Cu3Au-type Cu3Pt, +2.4% biaxial strain in the (001) plane by PBEsol+SOC -> mean density of states in a window of roughly ±0.2 eV centred on EF 0.471 states/eV per atom, Fermi velocity averaged over the Fermi surface 5.429 10⁵ m/s, energy relative to the unstrained structure 6.243 meV atom⁻¹, direction-averaged in-plane stress σip (positive for tension) 3.159 GPa
monoclinic potassium sodium cadmium oxide KNaCdO2 (#12) by B3LYP -> computed minimum direct band gap 2.733 eV, VRH shear modulus G 19.53 GPa, Young's modulus (Voigt–Reuss–Hill average) 49.26 GPa, Poisson's ratio (Hill) 0.261, isotropic aggregate VP 3.954 km/s, transverse wave speed cT in a polycrystalline solid 2.248 km/s
TiSn3S3Se5 (P3m1), +1.6% uniaxial strain along [1-100] by optB88-vdW -> energy relative to the unstrained structure 1.393 meV atom⁻¹, longitudinal stress in uniaxial tension (+) or compression (−) 1.354 GPa
tetragonal ordered HgGe0.5Si0.5As2 (#82), -2% uniaxial strain along [001] by GGA-PBEsol -> mean atomic volume 24.3 Å3/atom
cubic manganese fluorotitanate (#225), -2% uniaxial strain along [111] by MACE-MPA-0 (machine-learned potential) -> mean atomic volume 16.3 Å3/atom
monoclinic ordered K0.5Rb1.5GeAs2 (#8) by HSE -> ρ 3.682 g cm⁻³, average nearest-neighbor distance 2.891 Å, cell parameter a 15.60 Å, cell length b 6.618 Å, cell parameter along the c axis 7.303 Å, angle β between the conventional lattice vectors a and c 117.6 deg
PbMg4TeS2Se2 (Cm) by SOGGA -> formation enthalpy -1.02 eV atom⁻¹
hexagonal ordered Al0.5In0.5Zr2C (#187) by GGA-PBEsol -> elastic stiffness constant C33 235.3 GPa, elastic stiffness constant C44 86.07 GPa, Poisson's ratio (Hill) 0.210, isotropic aggregate VP 6.361 km/s, transverse wave speed cT in a polycrystalline solid 3.854 km/s, Debye temperature ΘD from the average sound velocity 488.7 K
cubic vanadium palladium antimonide V6PdSb (#200) by PBEsol+SOC -> net magnetic moment μ 0.19 μB per atom
orthorhombic ZnAg2SiS2Te2 (#42) by HSE -> formation enthalpy -0.37 eV atom⁻¹
tetragonal GaIn4NAs4 (#82) by GGA-PBEsol -> computed band gap 0.00 eV
cubic intermetallic ScRhZn4 (#216), +1.2% uniaxial strain along [001] by HSE -> computed minimum direct band gap 0.863 eV
rhombohedral ordered Sc0.5In0.5N (#160), -0.5% biaxial strain in the (0001) plane by GGA-PBEsol -> mean atomic volume 14.7 Å3/atom
orthorhombic intermetallic La4NiAl3 (#25), on the lattice of La4NiGa3 by AM05 -> mean density of states in a window of roughly ±0.2 eV centred on EF 1.066 states/eV per atom
rhombohedral strontium magnesium oxide SrMgO2 (#166) by r²SCAN -> computed minimum direct band gap 4.372 eV
TaMo (C2/m) by TASK -> mean density of states in a window of roughly ±0.2 eV centred on EF 0.591 states/eV per atom
orthorhombic intermetallic ZrAl (#63), on the lattice of ZrSi by HSE (remark: without LO-TO splitting) -> highest phonon wavenumber at q = 0 (without LO–TO splitting) 479 cm^-1
trigonal intermetallic Ca2Ni3 (#164), on the lattice of Sr2Ni3 by MS2 -> mean density of states in a window of roughly ±0.2 eV centred on EF 0.825 states/eV per atom
monoclinic ordered Ba0.5Ca0.5N2 (#5), -2% biaxial strain in the (001) plane by r²SCAN -> mean density of states in a window of roughly ±0.2 eV centred on EF 0.457 states/eV per atom, energy relative to the unstrained structure 3.810 meV atom⁻¹, direction-averaged in-plane stress σip (positive for tension) -1.931 GPa
3R-moly disulfide, +2% uniaxial strain along [1-100] by HSE06+D3 -> softest optical mode frequency at q = 0 (negative if unstable) 297.0 cm^-1
rock-salt BaTe (Fm-3m), +1.5% biaxial strain in the (110) plane by GGA-PBEsol -> mean atomic volume 42.7 Å3/atom; vs observed: unstrained BaTe (Fm-3m): volume 42.62 Å³/atom (diffraction)
cubic intermetallic Y2GaAg (#225) by GGA-PBEsol -> formation enthalpy -0.51 eV atom⁻¹
triclinic GaAlAuPt3Mg4 (#1) by GGA-PBEsol -> isotropic aggregate VP 4.225 km/s, transverse wave speed cT in a polycrystalline solid 2.211 km/s, Debye temperature ΘD from the average sound velocity 283.2 K
tetragonal yttrium scandium gallium carbide YSc2GaC (#123) by AM05 -> mean atomic volume 19.1 Å3/atom
tetragonal sodium aluminum selenide NaAlSe2 (#122) by PET-MAD-S 1.6 (machine-learned potential) -> formation enthalpy -1.23 eV atom⁻¹
tetragonal Ca4AsSbO (#107), +1.6% biaxial strain in the (100) plane, other dimensions held by HSE (remark: without LO-TO splitting) -> highest phonon wavenumber at q = 0 (without LO–TO splitting) 364 cm^-1
tetragonal cesium rubidium rhenium oxide CsRb2ReO4 (#82), +2.4% biaxial strain in the (001) plane by OFR2 -> energy relative to the unstrained structure 4.373 meV atom⁻¹, direction-averaged in-plane stress σip (positive for tension) 1.397 GPa
monoclinic ordered RbSi0.5Ge0.5H3 (#6) by GGA-PBEsol -> formation enthalpy -0.15 eV atom⁻¹
monoclinic Cu2GeSTeSe (#4) by GGA-PBEsol -> compression modulus 69 GPa
hexagonal calcium silver copper phosphide Ca2AgCuP2 (#187) by r²SCAN -> mean atomic volume 19.7 Å3/atom
monoclinic intermetallic Rh10SnPb (#12), -2% uniaxial strain along [100] by HSE -> mean density of states in a window of roughly ±0.4 eV centred on EF 0.766 states/eV per atom, energy relative to the unstrained structure 3.560 meV atom⁻¹, longitudinal stress in uniaxial tension (+) or compression (−) -3.898 GPa
tetragonal intermetallic MgIrGa (#107), +1% biaxial strain in the (001) plane by rSCAN -> mean density of states in a window of roughly ±0.2 eV centred on EF 0.402 states/eV per atom, Fermi velocity averaged over the Fermi surface 3.468 10⁵ m/s